First-principles data

| compound | space group | system | functional | result | expt. |
|---|---|---|---|---|---|
| CsGeI3 | R3m | -1% biaxial strain in the (11-20) plane | DFT-PBEsol | a-axis length 8.222 Å; lattice parameter c 10.40 Å; crystallographic density Dx 4.758 g/cc; nearest-neighbor distance averaged over all atoms 3.033 Å; shortest I–neighbor distance in the first coordination shell 2.763 Å; first-shell I bond distance (max.) 2.767 Å | unstrained CsGeI3 (R3m): a = 8.358, c = 10.61 Å (293 K, diffraction) |
| WTiO4 | P21/c, monoclinic | uniaxially strained by +2% along [100] | DFT-PBE | a-axis length 5.720 Å; cell parameter along the b axis 4.743 Å; lattice parameter c 5.662 Å; crystallographic density Dx 7.304 g/cc; nearest-neighbor distance averaged over all atoms 1.994 Å; shortest Ti–neighbor distance in the first coordination shell 2.020 Å | - |